Calculated properties

compound, symmetry, system, experimental value, theory, remark, result
MnFeNi₄Cu₂N₂, I4/mmm, -, -, GGA-PBEsol, not the ground state, atomic volume 10.2 Å³ per atom
Mg₂YNbO₆, R3, -, -, r²SCAN, doubtful, hole effective mass m_h* harmonically averaged over directions 3.953 m₀
TaNbS2Se2, P3m1, -, -, HSE06+D3(BJ), -, E_form -1.10 eV per atom
Ir2Cu2Pt, C2/m, -, -, PET-OMat-S (machine-learned potential), -, E_form -0.03 eV per atom
KNa4Br5, R-3m, -, -, HSE, -, calculated E_g 5.31 eV
calcium orthogermanate, Pbam, -, -, rigid-ion Morse (force field), without LO-TO splitting, highest optical phonon frequency at Γ 789 cm-1
MgTa2O6, C2/m, -, "MgTa2O6 (P42/mnm): bulk modulus = 205.8 GPa (powder, high-pressure synchrotron X-ray diffraction)", HSE, -, B_0 122 GPa
vanadium ditelluride, P3̄m1, -, -, MACE-MPA-0 (machine-learned potential), doubtful: it includes the strain energy of another functional's geometry, E_form -0.31 eV per atom
MoNi, P21/m, -, -, LDA, doubtful, Fermi-surface average of v_F 3.372 10⁵ m/s
β-oxalic acid, -, -, "a = 5.327, b = 6.013, c = 5.446 Å (single crystal, 298 K, single-crystal X-ray diffraction, on the paper's own axes)", r2SCAN+D3(BJ), -, cell length a 5.265 Å; b 5.815 Å; ρ_calc 2.046 g/cc; mean NN distance 1.116 Å; conventional-cell β 116.7 deg; distance from O to its farthest first-shell neighbor 1.222 Å
Sc₂Ti₄C₃, C2/m, -, -, PET-MAD-S 1.6 (machine-learned potential), -, E_form -0.66 eV per atom
ZnGePAs, R3m, at 4 GPa, -, HISS, doubtful, calculated E_g 0.33 eV
VCuAl, P4/nmm, -, -, GGA-PBEsol, -, atomic volume 13.1 Å³ per atom
HgGa4Bi4Te, R3m, -, -, HISS, -, calculated E_g 0.00 eV
BiCuO₂, P6₃/mmc, with the lattice vectors of YCuO₂, -, HSE, -, calculated E_g 1.36 eV
Ge₂N₂O, Cmc2₁, -, -, r²SCAN, without LO-TO splitting, highest optical phonon frequency at Γ 910 cm-1
La₂CuNi₂, Immm, -, -, HSE, -, atomic volume 19.8 Å³ per atom
vulcanite copper monotelluride, -, -, -, r2SCAN+rVV10, -, Fermi-surface average of v_F 7.664 10⁵ m/s
RbGaGeBr₂Cl₄, C2, -, -, HSE, -, calculated E_g 3.47 eV
CsCl-type RuSi, Pm-3m, -, RuSi (phase not stated): formation enthalpy = -67 kJ/mol (298 K), GGA-PBEsol, -, E_form -0.72 eV per atom
ZnGa₂HfN₄, I4̄2m, -, -, GGA-PBEsol, -, B_0 172 GPa
wurtzite magnesium selenide, -, -, -, r²SCAN, -, lowest optical phonon frequency at Γ (imaginary shown as negative) 60.67 cm-1
RhPb₂, I4/mcm, with the lattice vectors of RhSn₂, "unstrained RhPb2 (C16, I4/mcm): band gap = 0 eV (a metal, no gap)", GGA-PBEsol, -, calculated E_g 0.00 eV
TiMo₄, R3̄m, with the lattice vectors of CrMo₄, -, HSE, -, density of states within about 0.2 eV of the Fermi energy 0.385 states/eV per atom